Compound & Symmetry & System & Theory & Remark & Atomic volume [Å³/atom] & observed \\
\hline
BaSc2Te4 & Cccm & - & HSE & - & 39.4 & - \\
CdIn2SnO6 & R-3, rhombohedral & - & r²SCAN & - & 13.5 & - \\
Ir2RhP3I5Cl & Cm, monoclinic & - & rVV10 & - & 25.7 & - \\
ZnInAl3 & Cm, monoclinic & - & PET-MAD-S 1.6 (machine-learned potential) & - & 19.1 & - \\
Sc2Si2Se7 & C2/m, monoclinic & - & SCAN+rVV10 & - & 25.8 & - \\
BeZn2SeTe2 & Imm2, orthorhombic & - & r²SCAN & - & 24.5 & - \\
Sc2GaN3 & Pmmn, orthorhombic & - & r²SCAN & - & 10.8 & - \\
ordered ZnS0.5Te0.5 & R3m, rhombohedral & - & PET-OMAD-S (machine-learned potential) & - & 23.5 & - \\
In4PAsSb2 & R3m, rhombohedral & at 0.5 GPa & GAM & - & 33.0 & - \\
Fr2TlInCl6 & Fm-3m, cubic & - & GGA-PBEsol & - & 33.3 & - \\
NbWAsP & Imm2, orthorhombic & - & GGA-PBEsol & - & 15.7 & - \\
CsAgPo & P4/nmm, tetragonal & - & PET-MAD-S 1.6 (machine-learned potential) & - & 38.0 & - \\
BaSr3Te2Br4 & Pm, monoclinic & - & r2SCAN+D3(BJ) & - & 38.2 & - \\
PtSSe & C2/m, monoclinic & -1.2% biaxial strain in the (100) plane & optPBE-vdW & - & 22.3 & - \\
Zr2VC & P-6m2, hexagonal & - & r2SCAN+SOC & - & 16.2 & - \\
Ta2NbWRu2 & Cmmm, orthorhombic & - & r2SCAN+SOC & - & 16.1 & - \\
W (tungsten) & - & - & rSCAN & - & 15.9 & volume = 15.85 Å³/atom (diffraction) \\
LiAg2Si & Fm-3m, cubic & - & WC & - & 14.9 & - \\
Cu3AsS4 & P-43m, cubic & +2% uniaxial strain along [110] & GGA-PBEsol & - & 18.0 & unstrained Cu3AsS4 (Pmn21): volume = 18.46 Å³/atom (diffraction) \\
MgScSe2 & R-3m, rhombohedral & - & HSE & - & 20.3 & - \\
Ge4SnSSe4 & R3m, rhombohedral & - & r2SCAN+rVV10 & - & 23.3 & - \\
HfZr2Ti3N6 & C2/m, monoclinic & - & GGA-PBEsol & doubtful: it relaxed to a cell whose proportions differ from the given one's by over 8% & 10.5 & - \\
Cd2Hg2ZnSe5 & R3m, rhombohedral & +2.4% biaxial strain in the (10-10) plane & r2SCAN0 & - & 28.1 & - \\
Si5C & P3m1, trigonal & at 6 GPa & r²SCAN & - & 15.9 & - \\